Calculated properties

Within DFT (r2SCAN), TiNbRu2 in P4/mmm is found to have a density of 9.465 g/cm3, a mean nearest-neighbour (NN) spacing of 2.669 Å, a lattice parameter a of 3.080 Å, a unit cell dimension c of 6.340 Å and a mean bond length between the Nb site and its 8 nearest neighbours of 2.746 Å.
ScAuGe in F-43m was studied in DFT (PBEsol), where its lowest zone-center optical phonon frequency (negative if imaginary) equals 167.4 cm-1, its lattice thermal conductivity (κxx + κyy + κzz)/3 at 300 K equals 14.89 W/m·K and its mean phonon thermal conductivity κph at 300 K, excluding phonon-isotope scattering equals 15.00 W/m·K.
Experiment gives RuO2 (P42/mnm) a plasma energy of 5.22 eV (Drude term of Drude-Lorentz fit, bulk) and a plasma energy of 3.16 eV (in the basal plane, for light polarised along a, at 10 K and at room temperature, from optical reflectivity, on a single crystal). Within DFT (r2SCAN), RuO2 in P42/mnm is found to have an average DOS within approximately ±0.2 eV of the Fermi level of 0.478 states/eV per atom, an orientationally averaged unscreened plasma frequency of 3.433 eV, an ab-plane unscreened plasma frequency of 3.500 eV, a ħω_p,c of 3.295 eV, a (ρλ)_avg over directions of 14.09 10⁻¹⁶ Ω m² and a resistivity–mean free path product in the basal plane of 13.60 10⁻¹⁶ Ω m².
Within DFT (r2SCAN), AlB2N2P in I-4m2 is found to have an electron effective mass m* of 0.36 m₀.
In experiments on CaSe (Fm-3m), the smallest direct gap is 4.9 eV (NaCl structure, 2 K, at X). Within DFT (PBEsol), rock-salt CaSe in Fm-3m is found to have a calculated direct band gap of 2.842 eV.
B1 BaS was studied in r2SCAN+D3(BJ), where its electron effective mass m* equals 0.43 m₀.
When Zn (P63/mmc) at ambient pressure is measured, the C13 is 53 GPa (single crystal, 300 K). When Zn (hcp, P63/mmc) at ambient pressure is measured, the Young's modulus is 94 GPa, the C11 is 163.68 GPa (single crystal, 295 K, adiabatic) and the C12 is 34.2 GPa (single crystal, 298 K). When Zn (hexagonal, P63/mmc) at ambient pressure is measured, the shear modulus is 41.9 GPa. Within DFT (PBEsol), hcp Zn in P63/mmc (pressurized to 12 GPa) is found to have an average DOS within approximately ±0.2 eV of the Fermi level of 0.188 states/eV per atom, an isotropic shear modulus μ (Hill approximation) of 62.82 GPa, a Hill-averaged Young's modulus of 163.7 GPa, an elastic modulus C11 of 300.0 GPa, an elastic modulus C12 of 102.1 GPa and an elastic modulus C13 of 103.5 GPa.
In the lab, unstrained SiC (6-layer polytype, P63mc) shows a volume of 10.36 Å³/atom (diffraction). Within GFN1-xTB (tight binding), 6H-SiC (under uniaxial strain of -1.5% in the [0001] direction) is found to have a cell volume per atom of 11.2 A^3/atom.
Within DFT (PBE), NaTl-type LiGa is found to have a calculated band gap of 0.00 eV.
Within PET-OMAD-S (machine-learned potential), PbAs2O6 in P-31m is found to have a cell volume per atom of 13.0 A^3/atom.
Within DFT (PBEsol), Be in P63/mmc (under uniaxial strain of -2.4% in the [0001] direction) is found to have an average DOS within approximately ±0.2 eV of the Fermi level of 0.065 states/eV per atom, an orientationally averaged unscreened plasma frequency of 6.057 eV, an ab-plane unscreened plasma frequency of 6.471 eV, a ħω_p,c of 5.130 eV, a (ρλ)_avg over directions of 17.03 10⁻¹⁶ Ω m² and a resistivity–mean free path product in the basal plane of 15.32 10⁻¹⁶ Ω m².
Within DFT (PBEsol), rhombohedral Al4C3 in R-3m (biaxially strained by -0.8% in the (0001) plane) is found to have a calculated direct band gap of 1.926 eV.
As measured, Pb0.50Sn0.50Te (alloy, NaCl type, Fm-3m) has a Debye temperature of 181.7 K (6.8e+19 carriers per cm³, from elastic constants). PbSnTe2 in R-3m was studied in PET-OMAD-S (machine-learned potential), where its elastic modulus C44 equals 42.82 GPa, its VRH Poisson's ratio equals 0.267, its longitudinal wave velocity of the polycrystalline aggregate equals 3.038 km s⁻¹, its polycrystalline transverse sound velocity equals 1.713 km s⁻¹ and its ΘD (elastic) equals 178.3 K.
Experimentally, MgS (Fm-3m) has a volume of 17.61 Å³/atom (diffraction). rock-salt MgS was studied in rev-vdW-DF2, where its cell volume per atom equals 17.6 A^3/atom.
Experiment gives SnO2 (P42/mnm) a formation enthalpy of -581 kJ/mol, or -2.01 eV/atom (cassiterite, 298 K). Within DFT (PBE), tetragonal rutile SnO2 (starting from the rutile prototype) is found to have an enthalpy of formation of -1.64 eV atom⁻¹.
Within DFT (PBEsol), CaCdO2 in P4/mmm is found to have a polycrystalline transverse sound velocity of 3.391 km s⁻¹ and a ΘD (elastic) of 474.9 K.